Computed values

| compound | symmetry | method | remark | result | experimental value |
|---|---|---|---|---|---|
| UNi₄C₂ | P2₁/c | DFT-r2SCAN | - | energy of formation 0.0 eV per atom | - |
| LaCo₂Zn₂ | I4/mmm | DFT-r2SCAN | - | energy of formation -0.1 eV per atom | - |
| inverse perovskite Eu₃PbO | - | DFT-r2SCAN | - | bulk modulus 53 GPa | - |
| BaCrSe₃ | P6₃/mmc | DFT-PBE | - | energy of formation -1.1 eV per atom | - |
| Li₃TlO₂ | P-3m1 | r2SCANh | - | calculated least direct gap 2.46 eV; density 6.05 g/cm³; energy above competing phases 17 meV/atom | - |
| K₂CrSe₂ | Cmcm | DFT-PBE | - | net moment 0.0 μB per atom | - |
| Ce3PbB | Pm-3m | DFT-r2SCAN | - | volume 28 Å³ per atom | - |
| Li₂CrF₄ | Immm | r2SCAN+U | - | largest atomic moment 2.87 μB; magnetisation 0.00 T; lead of parallel spins over the best other order -181 meV per magnetic atom | - |
| FeF3 | R3 | r2SCAN+U | - | volume 12 Å³ per atom | FeF3 (R-3c): volume 12.98 Å³/atom (diffraction) |
| CsCrON | Imma | DFT-PBE | - | net moment 0.0 μB per atom | - |
| Ra2ZnP2 | Ibam | r2SCAN+rVV10 | - | energy of formation -1.0 eV per atom | - |
| Be₄Cl₃F₅ | P1 | DFT-r2SCAN | - | density 2.03 g/cm³; energy above competing phases 31 meV/atom; cohesive energy 4.71 eV/atom | - |
| CuRhSe₂ | P-3m1 | DFT-HSE06 | - | calculated least direct gap 0.33 eV | - |
| Zr₂Ti₂Ni₄Be₂Si₅ | I4/mmm | the learned potential PET-OMATPES, at its own relaxed structure and not DFT's | - | volume in a learned potential, at its own relaxed structure 13.06 Å³ per atom; formation energy in a learned potential, at its own relaxed structures -0.733 eV per atom; energy above rivals in a learned potential, at its own relaxed structures 58 meV per atom | - |
| lithium tungstate | I-4 | DFT-PBE | - | energy of formation -2.2 eV per atom | Li2WO4 (hexagonal, R-3): formation enthalpy -1603.7 kJ/mol (298 K) |
| NaGd₂F₇ | P2₁ | DFT-PBE | - | net moment 0.0 μB per atom | - |
| RbCa₂InI₆ | P2₁/m | r2SCAN+rVV10 | - | volume 40 Å³ per atom | - |
| Rb₂Au₃Tl | Pmma | DFT-r2SCAN | - | density 9.00 g/cm³; energy above competing phases -34 meV/atom; cohesive energy 2.64 eV/atom; states at Fermi level 0.09 per eV per atom | - |
| Na₂MnSnS₄ | P2/m | DFT-r2SCAN | - | energy of formation -1.0 eV per atom | - |
| TaFeB | P-62m | DFT-r2SCAN | the magnetic order is undecided | largest atomic moment 1.56 μB; magnetisation 0.00 T; size of the spin polarisation at Fermi level 0.0 %; lead of parallel spins over the best other order -107.8 meV per magnetic atom | - |
| TiVO₄ | Pca2₁ | r2SCAN+U | - | energy of formation -2.8 eV per atom | - |
| zirconium triiodide | P-62c | r2SCAN+D4 | - | energy of formation -1.1 eV per atom | ZrI3 (phase not stated): formation enthalpy -397.48 kJ/mol, or -1.0299 eV/atom (298 K) |
| Li7Mg3Si2 | P-3m1 | DFT-HSE06 | - | energy of formation -0.1 eV per atom | - |
| TiP₂S₆ | R3 | DFT-r2SCAN | - | density 2.38 g/cm³; energy above competing phases 21 meV/atom; cohesive energy 3.92 eV/atom | - |